r²SCAN+SOC gives GePb3C3Sn (R3m) an energy of formation of 1.09 eV/atom. PET-MAD-S 1.6 (machine-learned potential) predicts that In2Ga3N4Sb (R3m) has a volume of 16.6 Å³/atom. SevenNet-l3i5+D3(BJ) (machine-learned potential) predicts that Cs4AuI2Cl (P2/m) has a volume of 49.7 Å³/atom. r²SCAN predicts that BaMg3O4 (Pm-3m) (remark: doubtful: the cell and its end members may not have kept one structure) has an energy of mixing from MgO and BaO in the Fm-3m structure of 711.8 meV/atom. WC gives PbCaS2 (R-3m) a hole mass (harmonic mean over directions) of 0.307 m_e, a shear modulus (Hill average) of 35.73 GPa, a Young's modulus (Hill average) of 89.64 GPa, an elastic constant C11 of 103.4 GPa and an elastic constant C12 of 32.01 GPa. vdW-DF-cx predicts that RbAlSiO4 (I-4) has an energy of formation of -2.82 eV/atom. Tersoff (force field) predicts that 15R-SiC (uniaxially strained by +0.8% along [11-20]) has a lowest optical phonon at the zone centre (negative if imaginary) of 176.6 cm⁻¹. r²SCAN+D3(BJ) predicts that K2SrSnS4 (I-42m) (-3% (001) biaxial strain) has a volume of 24.9 Å³/atom. GGA-PBEsol predicts that alpha-Zn2V2O7 (C2/c) (+2.25% shear strain between [010] and [100]) has a static permittivity of 9.9. When unstrained Zn2V2O7 (C2/c) is measured, the static permittivity is 9.67 (polycrystal, microwave dielectric measurement). r²SCAN predicts that Sr2CrO2Cl2 (I4/mmm) (remark: not the ground state) has a calculated band gap of 1.37 eV. PET-OMAD-S (machine-learned potential) gives Pb2Cd2S3Se (R-3m) (remark: without LO-TO splitting) a top optical phonon of 247 cm-1. LAK gives BaGe2O3 (Imma) (remark: doubtful: it includes the strain energy of another functional's geometry) an energy of formation of -2.01 eV/atom. MACE-MPA-0 (machine-learned potential) predicts that rhombohedral Ni3C (uniaxially strained by +1% along [11-20]) has a volume of 9.8 Å³/atom. PET-OMat-S (machine-learned potential) gives HfThCl8 (I-4m2) (+1.5% (110) biaxial strain) a volume of 26.4 Å³/atom. r²SCAN predicts that SiCO4 (P1) has a static permittivity of 4.4. r²SCAN gives La3Ga2 (I4/mmm) an energy of formation of -0.46 eV/atom. r²SCAN predicts that CaPdSiN (P4/nmm) has a resistivity from phonons at 300 K (in the basal plane) of 22.72 μΩ cm, a resistivity from phonons at 300 K (along c) of 50.97 μΩ cm, an electron-phonon coupling constant λ of 0.384 and an electrons' mean free path at 300 K of 10.05 nm. PET-OMat-S (machine-learned potential) predicts that GaAl4N5 (R3m) (under 4 GPa pressure) has a mean lattice thermal conductivity at 300 K of 136.6 W/(m K), a lattice thermal conductivity across the c axis at 300 K of 172.7 W/(m K) and a mean lattice thermal conductivity at 300 K with a single isotope of each element of 141.6 W/(m K). OFR2 predicts that TiRhCu2 (I4/mmm) has an energy of formation of -0.39 eV/atom. BEEF-vdW predicts that Zr4PdPtSi4 (C2/m) has a density of states within about 0.4 eV of the Fermi level of 0.597 states/eV per atom and an energy of mixing from Zr2PtSi2 and Zr2PdSi2 in the Immm structure of -1.044 meV/atom. r²SCAN gives C (Fd-3m) (-1.5% biaxial strain in the (110) plane) an energy relative to the unstrained cell of 10.38 meV/atom and a mean in-plane stress, positive in tension of -20.22 GPa. LDA+SOC predicts that Pt2CoNi (C2/m) has a net moment of 0.75 μB/atom. rMS-RPBEl predicts that CdAt2 (R-3m) has a calculated band gap of 1.60 eV. DD-r²SCANH predicts that SnGe3O4 (P1) (+2.25% (001) biaxial strain, out-of-plane dimension fixed) has a calculated band gap of 2.94 eV.